Calculated properties

| Compound | Symmetry | System | Method | Remark | Theoretical band gap [eV] | measured |
|---|---|---|---|---|---|---|
| CdAs₂ (cadmium diarsenide) | I4₁22 | +2% biaxial strain in the (001) plane | B3LYP | - | 1.04 | unstrained CdAs2 (tetragonal, I4122): band gap 1.0 eV |
| ordered CuCl₀.₅I₀.₅ | P4mm | - | PBEsol0 | - | 2.49 | - |
| SnSe₂ (tin(IV) selenide) | - | ultrathin sheet | HSE06 | - | 1.45 | - |
| HfZr2N3 | C2/m | +2.25% shear strain between [100] and [010] | r2SCAN | - | 0.00 | - |
| Lu2Ge2O5 | P-3m1 | at 4.5 GPa | HSE06@PBE | - | 1.48 | - |
| ordered Cd₀.₂₅Zn₀.₇₅S₀.₈₇₅Se₀.₁₂₅ | P3m1 | +1.6% biaxial strain in the (0001) plane | HSE06@PBE | - | 2.43 | - |
| LaBaPI₂ | P-6m2 | at 6 GPa | PBE0 | - | 1.26 | - |
| LuAgZnP₂ | P3m1 | -1% uniaxial strain along [0001] | AM05 | - | 0.24 | - |
| ordered NbAs₀.₅P₀.₅ | Pc | +1.5% uniaxial strain along [010], other dimensions held | PBE | - | 0.00 | - |
| γ-indium monoselenide | - | - | HSE06@PBE | - | 0.85 | band gap 1.26 eV (300 K, Photoluminescence) |
| GeSiAs₂O | Cc | -2.4% biaxial strain in the (100) plane | LDA | - | 0.54 | - |
| Sr₃Hf₂O₇ | I4/mmm | on the lattice of Sr3Ti2O7 | HSE06 | - | 5.60 | - |
| Zr₃Si₃N₈ | R3 | - | HSE06@PBE | - | 3.81 | - |
| Nb3Al3C5 | P63/mmc | - | SCAN | - | 0.00 | - |
| Na₃HF₂ | C2/m | +1.6% uniaxial strain along [100], other dimensions held | HSE06@PBE | - | 5.29 | - |
| Zn₃S₂Se | P3m1 | at 1.5 GPa | GW (G₀W₀@PBE) | - | 2.51 | - |
| Pb₂BiTaO₆ | Amm2 | - | HSE06@PBE | doubtful: the step to a band edge, which was taken from another method's bands, may not hold here | 2.37 | - |
| Ti₃PtSi₄ | Pm | -4.5% uniaxial strain along [001] | PBE | - | 0.00 | - |
| ZnNSe₃ | C2/m | at 4.5 GPa | PBE+D3(BJ) | - | 0.00 | - |
| Zr₂WSiO₈ | R3m | +2.25% uniaxial strain along [0001], other dimensions held | PBEsol | - | 0.00 | - |
| ordered Y₂Mg₀.₅Zn₀.₅Se₄ | F-43m | at 0.5 GPa | HSE06@PBE | - | 1.58 | - |
| SiTeO₄ | Cmmm | at 10 GPa | HSE06@PBE | - | 0.87 | - |
| ZrS₂ (zirconium(IV) sulfide) | - | ultrathin sheet, +2% uniaxial strain along a shortest lattice vector | HSE06 | - | 2.10 | - |
| Bi2GaSbTe6 | - | sheet, on the lattice of Bi2InSbTe6 | PBEsol | - | 0.50 | - |
| Sb₂Te₃ (antimony(III) telluride) | - | ultrathin sheet, +0.5% biaxial strain in its plane | r2SCAN | - | 0.91 | - |
| O3-NaScO₂ | R-3m | +4.5% biaxial strain in the (0001) plane, other dimensions held | rSCAN | - | 4.45 | - |
| ScAl₅N₆ | C2/m | - | GW (G₀W₀@PBE) | - | 4.29 | - |
| NbMoPt₂ | Pm | +2% biaxial strain in the (001) plane, other dimensions held | PBEsol | - | 0.00 | - |
| AuAg₃Sn₄ | P2/m | - | PBE | - | 0.00 | - |
| InGa4AlAs6 | R3 | on the lattice of InGa4AlP6 | PBEsol | - | 0.84 | - |
| ordered In₀.₇₅Al₀.₂₅Sb | Pm | +2% uniaxial strain along [100], other dimensions held | PBEsol | - | 0.00 | - |
| BaO (barium monoxide) | P4/nmm | - | HSE06 | - | 4.92 | BaO (Fm-3m): band gap 4.2 eV (single crystal) |